Crystal, Symmetry, Case, expt., Method, Remark, Result
cubic Al4Os3Ru, "Im-3m, No. 229", -, -, PBEsol, -, E_form -0.4 eV atom⁻¹
AlB2-type yttrium diboride, -, -, volume 11.98 Å³/atom (diffraction), PBE, -, mean atomic volume 12 Å³ per atom
tetragonal In2AlP2As, "I-4m2, No. 119", -, -, PBEsol, -, wavenumber of the lowest-lying optical phonon at the Brillouin zone centre (negative if imaginary) 55.30 cm-1
CsCl-type PdIn, -, -, -, PBE, -, density of states within about 0.2 eV of the Fermi energy 0.345 states/eV per atom; Fermi velocity averaged over the Fermi surface 10.53 10⁵ m/s
trigonal Al2CuAg, "P3m1, No. 156", -, -, PET-MAD-S 1.6 (machine-learned potential), -, mean atomic volume 15 Å³ per atom
tetragonal titanium diantimonide, "I4/mcm, No. 140", "(001) biaxial strain, ε = +0.5%", "unstrained TiSb2 (I4/mcm): volume 21.51 Å³/atom (293 K, diffraction)", vdW-DF2, -, mean atomic volume 25 Å³ per atom
TiAg2Al, P4mm, -, -, PBEsol, -, calculated VBM–CBM gap 0.0 eV
rock salt strontium sulfide, "Fm-3m, No. 225", -, band gap 4.1 eV (298 K), GW (G₀W₀@PBE), -, calculated VBM–CBM gap 3.9 eV
half-Heusler HfPtGe, F-43m, -, -, PET-MAD-S 1.6+D3(BJ) (machine-learned potential), -, polycrystalline longitudinal sound velocity 4.261 km s⁻¹; aggregate shear-wave velocity VS 2.063 km s⁻¹; Debye temperature ΘD from the average sound velocity 259.3 K
cubic yttrium hexaboride, "Pm-3m, No. 221", "(001) biaxial strain, ε = +3%", unstrained YB6 (Pm-3m): density 3.7 g/cm³, r2SCAN, -, mass density 3.532 g cm⁻³; ⟨dNN⟩ 1.862 Å; d_min(Y–first shell) 3.049 Å; longest Y–X distance (X = first-shell neighbor) 3.087 Å; εzz (z normal to the (001) plane) -0.359 %
cubic ordered Cd0.25Hg0.75S, "P-43m, No. 215", -, -, PBEsol, -, mass density 6.899 g cm⁻³; ⟨dNN⟩ 2.537 Å; cell parameter a 5.875 Å; mean interatomic distance between mercury and its 4 nearest neighbouring atoms 2.549 Å; mean interatomic distance between cadmium and its 4 nearest neighbouring atoms 2.530 Å
tetragonal ordered AgIn0.5Ga0.5, "P4/mmm, No. 123", -, -, PBEsol, -, mean atomic volume 18 Å³ per atom
RbInSe2, R-3m, -, -, PBEsol, -, elastic stiffness coefficient c13 23.50 GPa; elastic stiffness coefficient c33 67.94 GPa; elastic stiffness coefficient c44 20.40 GPa; νH 0.289; polycrystalline longitudinal sound velocity 3.506 km s⁻¹; aggregate shear-wave velocity VS 1.910 km s⁻¹
tetragonal ordered InP0.75As0.25, "I-42m, No. 121", -, -, GFN1-xTB (tight binding), without LO-TO splitting, highest optical phonon frequency at Γ 342 cm-1
LiF, Fm-3m, +1% uniaxial strain along [001], "unstrained LiF (Fm-3m): band gap 13.7 eV (single crystal, optical absorption)", HSE06@PBE, -, calculated VBM–CBM gap 11.4 eV
indium phosphide, -, "(111) biaxial strain, ε = +1.5%", unstrained InP (F-43m): volume 25.41 Å³/atom (diffraction), PET-OMAD-S (machine-learned potential), -, mean atomic volume 26 Å³ per atom